Simulation summary

We ran MACE-MPA-0+D3(BJ) (machine-learned potential) on ZrSiO4 [P2] and found that its average volume per atom is 15 Å^3/atom. In experiments on ZrSiO4 (I41/amd), the volume is 10.90 Å³/atom (diffraction).
We ran DFT (PBE) on 4H-silicon [P6_3/mmc] and found that its orientationally averaged effective hole mass (harmonic average) is 0.285 m_e. Measurements on Si (phase not stated) find a hole mass of 0.16 m_e (smallest effective mass).
When Ca2O4S2TiZr [I4mm] is calculated with DFT-LDA, the E_f is -3.1 eV/atom.
We ran PBE+U on CrO5W [P4/n] and found that its highest spin moment of any atom is 2.480 Bohr magnetons.
When Pd2Ge [P63/mmc] (at 12 GPa) is calculated with DFT-LDA, the computed E_gap is 0.0 eV.
When zirconia [P4_2/nmc] is calculated with PBE0@PBE, the computed E_gap is 6.8 eV. In the lab, it shows a band gap of 5.8 eV (tetragonal).
When F3HHgMg [Cmcm] is calculated with optB88-vdW, the orientationally averaged effective hole mass (harmonic average) is 1.868 m_e.
When GeHfO6Si [P2] is calculated with DFT (PBE) (remark: doubtful), the E_f is -2.6 eV/atom.
We ran WC on zinc-blende ZnS (+1.6% [111] uniaxial strain) and found that its computed E_gap is 2.0 eV. When unstrained ZnS (zinc blende, F-43m) is measured, the band gap is 3.68 eV (direct, bulk).
When tin monoxide [Cmc2_1] is calculated with r2SCAN meta-GGA, the computed E_gap is 1.6 eV. Experiment gives SnO (P4/nmm) a band gap of 0.7 eV (indirect, approximate).
When a sheet of Sc2Te3 is calculated with HSE06 hybrid DFT, the computed lowest direct band-gap energy E_dir is 1.908 eV.
When AsGaIn4Sb4 [R-3m] is calculated with PET-OMat-S (machine-learned potential) (remark: without LO-TO splitting), the ω_max(Γ) is 116 cm^-1.